Calculated properties

Compound & Symmetry & Case & Functional & Mean atomic volume [Å³ per atom] & experiment \\
\hline
CuNbO3 & C2/m & -3% biaxial strain in the (100) plane & DFT (PBEsol) & 13.1 & unstrained CuNbO3 (C2/m): volume = 13.54 Å³/atom (diffraction) \\
rhombohedral Cd$_{3}$Zn$_{2}$S$_{4}$Se & R3m & -0.5% axial strain in the [11-20] direction & r²SCAN+D3(BJ)-ATM & 23.3 & - \\
AgTlSe2 & R-3m & +2.4% biaxial strain in the (11-20) plane & PET-MAD-S 1.6 (machine-learned potential) & 23.9 & unstrained AgTlSe2 (P-31m): volume = 28.01 Å³/atom (diffraction) \\
monoclinic HfMoSn$_{2}$S$_{8}$ & C2/m & - & vdW-DF3-opt2 & 22.5 & - \\
rhombohedral Na$_{4}$SrP$_{2}$ & R-3m & - & r²SCAN+SOC & 23.8 & - \\
cubic SrScIr$_{4}$ & F-43m & - & PET-OMat-S (machine-learned potential) & 18.1 & - \\
Ca2HfZrSbP3 & Pm & - & r2SCAN meta-GGA & 22.8 & - \\
tetragonal SrScAg$_{5}$ & I-4m2 & - & PET-OMat-S (machine-learned potential) & 21.9 & - \\
tetragonal SrAl$_{2}$S$_{4}$ & I422 & - & PBEsol+D3(BJ) & 21.9 & - \\
cubic Pt$_{4}$ZnGa$_{3}$Ge$_{4}$ & P-43m & - & r2SCAN meta-GGA & 17.6 & - \\
monoclinic Hf$_{5}$ZrC & Cm & - & r2SCAN meta-GGA & 20.3 & - \\
Zr6GaSi & P-6m2 & - & DFT (PBEsol) & 19.6 & - \\
rhombohedral Ba$_{2}$AgAs & R-3m & - & vdW-DF3-opt1 & 38.1 & - \\
tetragonal Li$_{2}$N$_{3}$Br & P4/mbm & - & HSE06 hybrid DFT & 14.8 & - \\
orthorhombic CuGe$_{2}$As$_{3}$ & Imm2 & - & vdW-DF2 & 25.5 & - \\
trigonal CdZn$_{2}$S$_{3}$ & P31m & - & DFT-LDA & 20.5 & - \\
tetragonal RhPd$_{5}$ & P4/mmm & -3% (100) biaxial strain & r²SCAN+D3(BJ)-ATM & 14.3 & - \\
rhombohedral Nb$_{2}$AlC & R-3m & - & HSE06 hybrid DFT & 14.7 & - \\
orthorhombic Si$_{2}$CGe & Fmm2 & -2.4% axial strain in the [001] direction & HSE06 hybrid DFT & 16.1 & - \\
orthorhombic Zr$_{4}$C$_{3}$N & Cmmm & - & MACE-MPA-0 (machine-learned potential) & 12.9 & - \\
Cu2ZnBr4 & P-42m & - & revTPSS & 25.0 & - \\
Ni2GeO4 & Fd-3m & at 8 GPa & DFT (PBEsol) & 9.5 & - \\
monoclinic Cs$_{2}$CN$_{2}$ & C2/m & - & r²SCAN0 & 24.0 & - \\
LaIrZn & P-6m2 & - & rev-vdW-DF2 & 22.1 & - \\
AuCuAl & Ama2 & - & DFT (PBEsol) & 14.2 & - \\
orthorhombic AlB$_{2}$N$_{3}$ & Cmc2$_{1}$ & - & r²SCAN+D3(BJ) & 7.2 & - \\
tetragonal Pd$_{2}$NiGa & P4/mmm & - & PET-OMat-S (machine-learned potential) & 13.9 & - \\
CrB-type YGe & - & - & DFT (PBEsol) & 22.0 & - \\
monoclinic AlSiTe$_{3}$ & C2/m & - & rVV10 & 30.1 & - \\
rhombohedral ZrS$_{2}$ & R-3m & -1.5% (0001) biaxial strain & rev-vdW-DF2 & 22.6 & - \\
Sr2AgZn & Amm2 & - & BEEF-vdW & 33.1 & - \\
MgSiPSb & I212121 & - & r²SCAN+D4+SOC & 24.8 & - \\